Simulation summary

[HSE06] tetragonal ordered In0.2Ga0.8As(100) surface in I-4, 4.6 Å film: computed minimum vertical band gap = 1.008 eV; vs experimental value: In0.2Ga0.8As (alloy, F-43m): band gap = 1.13 eV (film, 300 K, direct, epitaxial single crystal on (100) GaAs, n = 1e17 to 1e18 cm-3, electroreflectance)
[PBE] Ge3Si in P-1, neutral Si interstitial, 32-atom cell, Ge-rich: formation energy = 3.12 eV
[PBEsol] hcp Os(10-11) surface, 12.5 Å film (remark: doubtful: it includes the strain energy of another functional's geometry): surface energy = 3.95 J m⁻²
[r2SCAN] monoclinic ordered Ge0.4Si0.6 in C2/m, In_Ge defect (next to 3 Ge and 1 Si), 1 in 12: unit-cell parameter a = 6.791 angstrom, b = 3.924 angstrom, lattice parameter c = 16.25 angstrom, average distance from the impurity site to the 4 nearest atoms = 2.549 angstrom, relative change in mean atomic volume = 1.491 %
[r2SCAN] monoclinic Al3BInP5 in Cm: electron band mass = 0.43 m_e
[PBE+D3(BJ)] orthorhombic P in Cmce: unit-cell parameter a = 3.317 angstrom, b = 10.19 angstrom, lattice parameter c = 4.182 angstrom; vs experimental value: a = 3.313, b = 10.473, c = 4.374 Å (orthorhombic black phosphorus (A17), neutron powder diffraction, on the paper's own axes)
[PBEsol] PdSeS in Pca21, (100) surface, 8.5 Å film: electron affinity (EA) = 5.07 eV
[optB88-vdW] monoclinic AlCl3 in C2/m, nanosheet, 2 layers: cleaving energy = 0.30 J m⁻²
[PBEsol] orthorhombic As3Ga3In2P2(010) surface in Imm2, 4.1 Å film: nearest-neighbor distance averaged over all atoms = 2.399 angstrom, slab thickness between the outermost nuclei = 5.760 angstrom, minimum atomic pair distance r_min = 2.363 angstrom
[LDA] hexagonal STi in P-6m2 (remark: doubtful): density of states within about 0.2 eV of the Fermi energy = 0.198 states/eV per atom
[AM05] cubic NZr(110) surface, 8.1 Å film: density of states within about 0.2 eV of the Fermi energy = 0.475 states/eV per atom
[SevenNet-0 (machine-learned potential)] brownmillerite In2O5Sr2 in Ima2: mean atomic volume = 16.2 Å3/atom; vs experimental value: volume = 15.46 Å³/atom (diffraction)
[PBEsol] WCr2P3 in P-6m2, (11-20) surface, 7.8 Å film (remark: doubtful): nearest-neighbor distance averaged over all atoms = 2.288 angstrom, slab thickness between the outermost nuclei = 6.582 angstrom, minimum atomic pair distance r_min = 2.218 angstrom
[PBEsol] monoclinic NbSi4W(100) surface in C2/m, 4.0 Å film: nearest-neighbor distance averaged over all atoms = 2.517 angstrom, slab thickness between the outermost nuclei = 2.475 angstrom, minimum atomic pair distance r_min = 2.475 angstrom
[r2SCAN] orthorhombic PdPtSi2(100) surface in Pmn2_1, 7.1 Å film: density of states within about 0.4 eV of the Fermi energy = 0.388 states/eV per atom
[PET-MAD-S 1.6+D3(BJ) (machine-learned potential)] trigonal MoSSe7W3 in P3m1, V_W⁰ defect (site 3 of 3), 36-atom cell, from the pure elements: formation energy = 4.53 eV